DFT results

formula & space group & system & functional & remark & result & measured \\
\hline
CsRb3Pt2H4 & Amm2 & - & PET-MAD-S 1.6 (machine-learned potential) & - & formation enthalpy -0.4 eV/atom & - \\
Be2Zn3CdS4Te2 & P1 & - & GGA-PBEsol & - & electron effective mass m* 0.18 m0 & - \\
SrZn$_{2}$Ge$_{2}$ & P$\bar{3}$m1, trigonal & - & WC & - & mean atomic volume 22 Å^3/atom & - \\
LaTiSi$_{3}$ & P6$_{3}$/mmc, hexagonal & - & LDA & - & formation enthalpy -0.8 eV/atom & - \\
La$_{2}$Pd$_{2}$GeAs & P$\bar{6}$m2, hexagonal & P = 1 GPa & r²SCAN & without LO-TO splitting & highest phonon wavenumber at q = 0 (without LO–TO splitting) 213 cm⁻¹ & - \\
TiGeO$_{4}$ & Cmmm, orthorhombic & under uniaxial strain of -1.5% in the [001] direction & rMS-RPBEl & - & mean atomic volume 10 Å^3/atom & - \\
PdPt$_{3}$Zn$_{4}$ & P4/mmm, tetragonal & - & HSE & - & mean atomic volume 14 Å^3/atom & - \\
RhCu$_{2}$Al$_{2}$ & P3m1, trigonal & - & HSE & - & mean atomic volume 15 Å^3/atom & - \\
hcp indium & - & - & mBEEF & - & mean atomic volume 26 Å^3/atom & In (I4/mmm): volume = 25.49 Å³/atom (diffraction) \\
CuBiZrS$_{4}$ & Imma, orthorhombic & P = 0.5 GPa & r²SCAN & - & lattice parameter along the a axis 7.508 Å; length of lattice vector b 7.585 Å; c 10.90 Å; mass density 5.266 g/cm3; mean NN distance 2.430 Å; distance from zirconium to the closest atom in its first coordination shell 2.560 Å & - \\
Ag$_{2}$HgSnS$_{3}$Te & Cm, monoclinic & - & PET-MAD-S 1.6 (machine-learned potential) & - & bulk modulus B$_{0}$ 43 GPa & - \\
MgAg$_{2}$GeTe$_{4}$ & I$\bar{4}$2m, tetragonal & - & PET-OMAD-S (machine-learned potential) & - & mean atomic volume 31 Å^3/atom & - \\
Ga$_{4}$C$_{3}$ & R$\bar{3}$m, rhombohedral & +1.6% biaxial strain parallel to (0001), zero out-of-plane strain & r²SCAN & without LO-TO splitting & highest phonon wavenumber at q = 0 (without LO–TO splitting) 675 cm⁻¹ & - \\
W$_{2}$SiC & Imm2, orthorhombic & - & HSE & - & lowest ω$_{opt}$(Γ) (< 0 if imaginary) 156.0 cm⁻¹ & - \\
Sr$_{2}$CaO$_{2}$ClBr & I4mm, tetragonal & - & HSE & doubtful: it includes the strain energy of another functional's geometry & formation enthalpy -2.6 eV/atom & - \\
ZnHfN$_{2}$ & R$\bar{3}$m, rhombohedral & - & AM05 & - & harmonic average of the effective mass of holes over crystal directions 0.489 m0; relative energy E$_{rel}$ (reference: P3m1 structure) 112.8 meV/atom & - \\